Simulation summary

compound & symmetry & theory & volume [A^3/atom] & experiment \\
\hline
Ti2Sn & P63/mmc & DFT (LDA) & 17.2 & volume = 17.81 Å³/atom (diffraction) \\
Ga5AlP6 & C222 & DFT (PBEsol) & 20.2 & - \\